First-principles data

Compound; Symmetry; Case; expt.; Functional; Result
ordered WGe0.25Si1.75; Amm2, No. 38; neutral missing Si atom (site 4 of 5), 24-atom cell, μ_i = μ_i(pure element); -; PET-OMAD-S (machine-learned potential); defect formation enthalpy ΔH_f 2.40 eV
scandium orthoaluminate; C2/m, No. 12; neutral missing Al atom, 30-atom cell, μ_i = μ_i(pure element); -; DFT (PBE); defect formation enthalpy ΔH_f 11.20 eV
thorium oxide sulfide; P4/nmm, No. 129; (100)-oriented surface, thickness t = 7.9 Å; -; PET-MAD-S 1.6 (machine-learned potential); specific surface energy 1.15 J m⁻²
Ta2NbN3; P-62c; neutral N interstitial, 36-atom cell; -; DFT (PBEsol); maximum host-atom displacement 0.088 angstrom
tetrarooseveltite (bismuth(III) arsenate); -; (001)-oriented surface, thickness t = 8.9 Å; -; HSE06@PBE; theoretical bandgap 3.89 eV
MoVS2Se2; P-6m2; -; -; revPBE; "mean density of states in a window of roughly ±0.4 eV centred on E_F 0.193 states/eV per atom; DOS spin polarization near E_F -15.17 %; maximum spin magnetic moment on a single atom 0.982 Bohr magnetons"
MgO; F-43m; -; MgO (Fm-3m): volume 9.34 Å³/atom (296 K, diffraction); RPBE; V/N 12.9 Å³ per atom
NbMoSe4; Pmma, No. 51; 2D slab, thickness of 3 layers; -; PBE+rVV10L; WF 5.59 eV
Ca6N2AsP; Pmn21, No. 31; -; -; mBJ; hole conductivity effective mass (directional harmonic mean) 0.527 mₑ
MgZn3Se4; P-43m; -; -; WC; V/N 23.3 Å³ per atom
Pb3Se2Te; C2/m, No. 12; (010)-oriented surface, thickness t = 20.2 Å; -; PW91; electron affinity 4.31 eV
ThNi2; Fd-3m, No. 227; Au incorporated on the Ni sublattice, 1 in every 16 substituted; -; DFT (r2SCAN); ΔE_sub 0.05 eV